DFT results

FrCsAu6Se4 (C2/m), +0.8% biaxial strain in the (010) plane
functional: HSE06 hybrid DFT
volume: 35 A^3/atom

PbCa2O4 (I4/mmm, tetragonal)
functional: SevenNet-l3i5 (machine-learned potential)
volume: 16 A^3/atom
experimental value: PbCa2O4 (Pbam): volume = 13.73 Å³/atom (diffraction)

Sc4RhCo2Mg (R-3m)
functional: PET-OMat-S (machine-learned potential)
volume: 17 A^3/atom

Ba4GeTeIBr (Imma, orthorhombic), Imma atomic arrangement with 50% mixed pairs
functional: vdW-DF2
volume: 46 A^3/atom